Simulation summary

crystal, symmetry, experiment, method, volume [Å³/atom]
Al2CTe, R3m, -, DFT-PBE, 19.6
Ca3NAs, Pnma, volume = 21.59 Å³/atom (diffraction), MACE-MPA-0 (machine-learned potential), 21.6